We ran rVV10 on β-PbO [Pbcm] (-0.5% biaxial strain in the (100) plane) and found that its energy relative to the unstrained cell is 0.296 meV/atom and its mean in-plane stress, positive in tension is -0.470 GPa.

When Ag1 Cu1 Ga2 [I4/mmm] is calculated with r2SCAN-L, the calculated band gap is 0.00 eV.

When In1 Si1 Te3 [C2/m] is calculated with r2SCAN+rVV10, the hole mass (harmonic mean over directions) is 0.415 m_e.

We ran r²SCAN on Fe4HfSi3 [P4/mmm] (-2% biaxial strain in the (001) plane) and found that its lattice constant a is 3.910 Å, its lattice constant c is 5.805 Å, its density is 9.094 g/cm³, its mean distance to the nearest neighbour is 2.401 Å, its shortest distance from Fe to its first shell of neighbours is 2.365 Å and its longest distance from Fe to its first shell of neighbours is 3.144 Å.

We ran HSE06 on Y2RhGe [Amm2] (on the lattice of Y2AuGe) (remark: without LO-TO splitting) and found that its highest zone-center phonon frequency is 185 cm-1.

We ran r²SCAN on Ba3 O1 Si1 [Imma] (external pressure of 4.5 GPa) and found that its lowest optical phonon at the zone centre (negative if imaginary) is 10.14 cm⁻¹.

We ran rVV10 on Cl6 Li1 Re1 [C2/m] (remark: doubtful) and found that its largest spin moment on one atom is 1.315 μB.

We ran PET-OMat-S (machine-learned potential) on MgBeZn4S6 [P3m1] and found that its volume is 19.7 Å³/atom.

We ran r2SCAN+D3(BJ) on Sn4S6TeSe [P3m1] and found that its formation energy is -0.50 eV/atom.

We ran r²SCAN on Mo3WO12 [Cm] (+2.4% biaxial strain in the (001) plane) (remark: doubtful: two programs disagree under PBEsol) and found that its mean in-plane stress, positive in tension is 1.672 GPa.

We ran PET-OMAD-S (machine-learned potential) on Ge3 Pb1 Si3 Sn1 [Pm] (remark: without LO-TO splitting) and found that its highest zone-center phonon frequency is 379 cm-1.

When Au1 Mo1 Zr2 [Fm3̄m] ((001)-plane biaxial strain: +1%) is calculated with HISS, the density of states within about 0.2 eV of the Fermi level is 0.724 states/eV per atom, the mean Fermi velocity is 4.042 10⁵ m/s, the energy relative to the unstrained cell is 2.919 meV/atom and the mean in-plane stress, positive in tension is 2.411 GPa.

We ran GLLB-SC on Be3HgTe4 [P-43m] (+3% biaxial strain in the (110) plane) and found that its calculated smallest direct gap is 1.364 eV.

When As1 In3 P2 [C222] is calculated with GFN1-xTB (tight binding) (remark: without LO-TO splitting), the highest zone-center phonon frequency is 337 cm-1.

We ran AM05 on Cd1 Ga6 W3 Zn2 [Fmmm] (remark: doubtful: it includes the strain energy of another functional's geometry) and found that its formation energy is 0.12 eV/atom.

When Au1 C2 K1 [P4₂/mmc] (+2.4% equibiaxial strain in (001), other strain components zero) is calculated with EV93, the mean electronic relative permittivity is 3.607, the long-wavelength refractive index (mean over directions) is 1.899 and the birefringence (extraordinary less ordinary index) is -0.317.

When Ag1 Al2 Cu1 Se4 [I4̄2m] is calculated with GGA-PBEsol, the elastic constant C13 is 57.76 GPa, the elastic constant C33 is 87.22 GPa, the elastic constant C44 is 28.73 GPa, the Poisson's ratio (Hill average) is 0.353, the longitudinal speed of sound in a polycrystal is 4.438 km/s and the transverse speed of sound in a polycrystal is 2.114 km/s.

Experiment gives SrAl4O7 (C2/c) a volume of 13.03 Å³/atom (diffraction). When SrAl₄O₇ (strontium dialuminate) [C2/c] is calculated with SevenNet-0 (machine-learned potential), the volume is 13.5 Å³/atom.

We ran HSE06 on Ba1 Co1 Ni1 P2 [I4̄m2] and found that its bulk modulus is 80 GPa.

We ran r2SCAN+D3(BJ) on S5 Sn1 Te1 Zr2 [P1] and found that its hole mass (harmonic mean over directions) is 0.598 m_e.

When Al1 As6 In6 P1 [R3m] is calculated with GGA-PBEsol, the lowest optical phonon at the zone centre (negative if imaginary) is 25.53 cm⁻¹, the mean lattice thermal conductivity at 300 K is 13.62 W/(m K), the lattice thermal conductivity across the c axis at 300 K is 15.44 W/(m K) and the mean lattice thermal conductivity at 300 K with a single isotope of each element is 13.64 W/(m K).

We ran HSE06 on ordered CaAs₀.₂₅P₂.₇₅ [P1] (+2% equibiaxial strain in (100), other strain components zero) and found that its calculated smallest direct gap is 1.952 eV.

We ran r2SCAN+rVV10 on Cl6 Mg1 Rb1 Sb1 [P312] and found that its volume is 30.7 Å³/atom.

When ordered CGe₃.₅Si₁.₅ [P3m1] is calculated with GFN1-xTB (tight binding) (remark: without LO-TO splitting), the highest zone-center phonon frequency is 499 cm-1.